Computed values

Q: What does DFT-r2SCAN give for BaCaSi (Pnma)?
A: The shear modulus μ is 20 GPa and the Young's modulus is 51 GPa.

Task: estimate the strained cells' stresses (r2SCAN+rVV10) result for MgZn3Sb4 (P21) (temperature: 600, bands: hse06, carriers: holes, doping: 19).
Answer: AMSET input longitudinal modulus 92 GPa

Q: What does r2SCAN+U give for NbVO5 (P4/n) (temperature: 300)?
A: The c-axis lattice thermal conductivity at 300 K from the Boltzmann transport equation with r2SCAN+U is 3.07 W/(m·K).

Q: What does r2SCAN+rVV10, from the Fermi surface give for BiSb (Fm-3m)?
A: The mean plasma frequency is 5.33 eV.

Task: estimate the DFT-r2SCAN result for a (100)-oriented ZnRuS4 surface (P21/c).
Answer: specific surface energy 0.67 J/m2

Q: What does HSE06+D3 give for BaSnSeS2 (Pnma)?
A: The mean atomic volume is 24.3 Å3/atom.

Q: What does DFT-r2SCAN give for CaNb2O6 (Pbcn)?
A: The shear modulus μ is 55 GPa and the Young's modulus is 141 GPa.

Q: What does DFT-r2SCAN give for MgCdInAsSe2 (R3m)?
A: The mass density is 5.11 g/cm³, the decomposition energy ΔE_d (compound minus competing phases) is 66 meV atom⁻¹ and the cohesive energy per atom is 2.99 eV atom⁻¹.

Task: estimate the DFT-HSE06 result for Ag2InRhO4 (P-31m).
Answer: E_f -0.88 eV atom⁻¹

Q: What does DFT-HSE06 give for ScSiTe3 (R-3)?
A: The E_f is -0.83 eV atom⁻¹.

Q: What does DFT-r2SCAN give for KNbS2 (P21/m) (remark: the magnetic order is undecided)?
A: The magnetic moment per atom is 0.00 μB per atom.

Task: estimate the DFT-r2SCAN result for Li6WNiAs4 (I222).
Answer: electronic contribution to the dielectric constant from r2SCAN 11.52

Q: What does DFT-r2SCAN give for a (021)-oriented ScTiB4 surface (Pmmm)?
A: The specific surface energy is 2.87 J/m2.

Task: estimate the Boltzmann equation in r2SCAN+rVV10 result for Tb4Mn3GeO14 (R-3m) (temperature: 300) (remark: without scattering by spins).
Answer: r²SCAN+rVV10 κ_l,avg at T = 300 K 4.9 W/(m·K)

Q: What does DFT-HSE06 give for CuHg2AlTe4 (P2221)?
A: The mean atomic volume is 31.3 Å3/atom.

Q: What does DFT-r2SCAN give for MgTiN2 (I41/amd)?
A: The E_f is -1.54 eV atom⁻¹.

Task: estimate the DFT-r2SCAN result for Tb11CdAuGe8Si3O42 (P-3m1) (remark: 4f moments left out).
Answer: magnetic moment per atom 0.00 μB per atom

Q: What does Boltzmann equation in PET-MAD, on a structure that the potential relaxed and DFT didn't give for Na2TaNbO4 (P-6m2) (temperature: 300)?
A: The orientationally averaged κ_ph at T = 300 K from the BTE with MLIP force constants is 29.97 W/(m·K), the maximum directional lattice thermal conductivity κ_lat at T = 300 K (BTE with MLIP force constants) is 42.47 W/(m·K), the phonon thermal conductivity κ_ph in the direction where it is lowest, from the Boltzmann equation with an ML potential at 300 K is 4.98 W/(m·K), the MLIP-based Boltzmann-transport lattice thermal conductivity anisotropy (highest/lowest direction) at 300 K is 8.52, the mean phonon thermal conductivity κ_ph at 300 K for isotopically pure material (Boltzmann transport, machine-learned force field) is 29.98 W/(m·K) and the avg. phonon linewidth/frequency (300 K, BTE, ML potential) is 1.00 %.

Task: estimate the Boltzmann equation in r2SCAN+rVV10 result for MgVS2 (R-3m) (temperature: 300, grain: 20).
Answer: average relative linewidth ⟨Γ/ω⟩ at 300 K from the r2SCAN phonon Boltzmann equation 1.11 % and coherence fraction κ_C/(κ_P + κ_C) at 300 K from r2SCAN BTE calculations 1.67 %

Q: What does B3LYP give for rutile GeO2?
A: The mean atomic volume is 9.5 Å3/atom.
Measurements on GeO2 (P42/mnm) find a volume of 9.22 Å³/atom (diffraction).

Task: estimate the DFT-r2SCAN result for the (230) surface of MgAl2SiAs4 (Pmn21).
Answer: specific surface energy 0.72 J/m2

Task: estimate the DFT-r2SCAN result for Ca2BeSiF2 (P63/mmc).
Answer: magnetic moment per atom 0.00 μB per atom

Task: estimate the r2SCAN+rVV10, from the optical spectrum result for CsCl-type LiHg (Pm-3m).
Answer: conduction-electron plasma energy 8.53 eV

Task: estimate the r2SCAN+U result for NiTi2O5 (Cmcm).
Answer: B_0 185 GPa